{"compound": "Cu2O5S2Sc2Sr3", "space_group": "I4/mmm", "method": "PBE0", "theoretical bandgap [eV]": 3.75, "lab value": "band gap 3.14 eV (undoped)"}
{"compound": "half-Heusler HfNiSn", "method": "OFR2", "theoretical bandgap [eV]": 0.47, "lab value": "band gap 0.22 eV (half-Heusler, approximate, undoped)"}
{"compound": "beta-BiKSe2", "system": "based on the r²SCAN-rVV10 crystal structure", "method": "hybrid DFT (HSE06)", "theoretical bandgap [eV]": 1.75, "lab value": "band gap 1.09 eV (powder, diffuse reflectance)"}
{"compound": "Li2In2SiS6", "space_group": "Cc", "system": "on the r2SCAN structure", "method": "PBE0", "theoretical bandgap [eV]": 3.96, "lab value": "band gap 3.61 eV (powder)"}
{"compound": "orthorhombic BiO4Ta", "system": "structure from r2SCAN relaxation", "method": "DD-RSH-CAM with spin-orbit coupling", "theoretical bandgap [eV]": 4.96, "lab value": "BiO4Ta (P-1): band gap 3.06 eV (powder, UV-vis diffuse reflectance)"}
{"compound": "wakefieldite-(Nd) (NdO4V)", "system": "structure from r2SCAN relaxation", "method": "r²SCAN0", "remark": "4f levels left out", "theoretical bandgap [eV]": 5.57, "lab value": "optical gap 3.72 eV (zircon, single crystal, 298 K, direct, optical absorption)"}
{"compound": "Ag2RbS4Sb", "space_group": "P3221", "system": "based on the r²SCAN-rVV10 crystal structure", "method": "hybrid DFT (HSE06)", "theoretical bandgap [eV]": 1.74}
{"compound": "O4Os", "space_group": "C2/c", "method": "BEEF-vdW", "theoretical bandgap [eV]": 3.43}
{"compound": "calcite-type CMgO3", "method": "vdW-DF3-opt2", "theoretical bandgap [eV]": 5.02}
{"compound": "Ruddlesden-Popper Sr2TiO4", "space_group": "I4/mmm", "method": "B3LYP", "theoretical bandgap [eV]": 3.81, "lab value": "band gap 3.5 eV (powder, UV-Vis against BaSO4)"}
{"compound": "stannite CdCu2Se4Sn", "space_group": "I-42m", "method": "HSE06+D3", "theoretical bandgap [eV]": 0.77, "lab value": "band gap 0.89 eV"}
{"compound": "Al4CaO7", "space_group": "C2/c", "method": "B3LYP", "theoretical bandgap [eV]": 6.09}
{"compound": "Cu2RbS4V", "space_group": "Ama2", "system": "structure from r2SCAN relaxation", "method": "G0W0 from r²SCAN, plus r²SCAN's shift by spin-orbit coupling", "theoretical bandgap [eV]": 2.01, "lab value": "band gap 1.45 eV (optical measurement)"}
{"compound": "wurtzite-derived N3PZn2", "system": "structure from r2SCAN relaxation", "method": "hybrid DFT (HSE06)", "theoretical bandgap [eV]": 4.17, "lab value": "band gap 3.8 eV (powder, 295 K, diffuse reflectance)"}
{"compound": "orthorhombic perovskite O3SrZr", "space_group": "Pnma", "method": "BEEF-vdW", "theoretical bandgap [eV]": 3.76}
{"compound": "orthorhombic PdSe2", "space_group": "Pbca", "system": "structure from r2SCAN relaxation", "method": "QSGW", "theoretical bandgap [eV]": 1.13, "lab value": "band gap 0.4 eV (thermal gap)"}